Calculated properties

fluorobenzoic acid (C₇H₅FO₂) (P2₁) by r2SCAN+D3(BJ) → calculated bandgap energy 2.42 eV
GeZrO₃ (R3m) by GW (G0W0@HSE06) → calculated bandgap energy 5.44 eV
Sn2Si4C5Ge (Pmm2), at 5 GPa by r2SCAN-L → calculated bandgap energy 0.00 eV
calcium disulphide (CaS₂) (C2/c) by mBJ → calculated bandgap energy 2.04 eV
dimercury diiodide (HgI) (I4/mmm) by evGW@r2SCAN → calculated bandgap energy 3.31 eV; vs lab value: band gap = 2.37 eV (at 300 K, by optical absorption, on a single crystal)
ZnInGeAs3 (Cm), -1.5% biaxial strain in the (001) plane by optB88-vdW → calculated bandgap energy 0.00 eV
Hg₂MgZnSe₄ (C2) by DFT-HSE06 → calculated bandgap energy 1.33 eV
MgCdHg4Se2Te4 (C2) by GW (G0W0@PBEsol) → calculated bandgap energy 2.06 eV
TiWSe₄ (P2/m) by vdW-DF-cx → calculated bandgap energy 0.00 eV
In₅PSb₄ (I-4), under 3 GPa pressure by DFT-r2SCAN → calculated bandgap energy 0.50 eV
TaWSn2S8 (P3m1) by HSE06+D3(BJ) → calculated bandgap energy 0.00 eV
beta-wolfram by DFT (LDA) → calculated bandgap energy 0.00 eV; vs lab value: band gap = 0 eV (β, a metal, no gap)
NbSn2Se6 (C2/m), at 1 GPa by HSE06+D3(BJ) → calculated bandgap energy 0.00 eV
Ti₂MoGe₂ (P4/mbm) by HSEsol → calculated bandgap energy 0.00 eV
lutetium orthoniobate (LuNbO₄) (I4₁/amd) by DFT-HSE06 → calculated bandgap energy 5.76 eV
K₂NaLaF₆ (I4/m), -1.5% (001) biaxial strain by DFT-HSE06 → calculated bandgap energy 8.22 eV
ZnGa₂S₂TeSe (P1), -0.8% uniaxial strain parallel to [001] by DFT-PBEsol → calculated bandgap energy 1.44 eV
kesterite-type Cu₂ZnGeTe₄, +1.5% uniaxial strain parallel to [001] by optPBE-vdW → calculated bandgap energy 0.00 eV
CdSnS (P3m1), -1.2% (0001) biaxial strain by DFT-PBEsol → calculated bandgap energy 0.00 eV
InGa4P4Sb (Cm), on the lattice of InGa4As4Sb by DFT-r2SCAN → calculated bandgap energy 0.46 eV
hafnium(IV) oxide (HfO₂) (Pbcn), -0.75% uniaxial strain parallel to [001] by DD-RSH-CAM → calculated bandgap energy 7.56 eV; vs lab value: unstrained HfO2 (monoclinic, P21/c): band gap = 5.7 eV
Zn2Ge2PAs3 (P1), -2% uniaxial strain along [100] by DFT-r2SCAN → calculated bandgap energy 0.00 eV
C₆H₁₂N₂PdS₄ (P-1), -3% (100) biaxial strain by HSE06+D3 → calculated bandgap energy 3.41 eV
Ga₂SeTe₂ (Imm2), +2.25% uniaxial strain parallel to [100] by M06 → calculated bandgap energy 2.43 eV; vs lab value: unstrained Ga2SeTe2 (defect zincblende with ordered vacancy planes, F-43m): band gap = 1.22 eV (optical transmission and reflectance)
CaCuAs (P4/nmm) by DFT-HSE06 → calculated bandgap energy 0.42 eV
Pt₃AgCu₄ (Pmm2), -3% uniaxial strain parallel to [010] by r2SCAN+D3(BJ)-ATM → calculated bandgap energy 0.00 eV
TiSnPtS₆ (P3m1), -1.6% (0001) biaxial strain by DFT (LDA) → calculated bandgap energy 0.23 eV
SnGeSeTe (R3m), -2% (10-10) biaxial strain by Hartree-Fock → calculated bandgap energy 4.15 eV
Sr₂ZnGeN (P2₁/m) by DFT-PBEsol → calculated bandgap energy 0.00 eV
CuCN2 (R-3m), -1.5% uniaxial strain along [0001] by TM → calculated bandgap energy 0.00 eV
HfZrTi₂S₄Se₄ (C2/m), under 3 GPa pressure by HSE06+D3(BJ) → calculated bandgap energy 0.00 eV
Sn₅Se₆ (R-3m), +2% (0001) biaxial strain by rev-vdW-DF2 → calculated bandgap energy 0.00 eV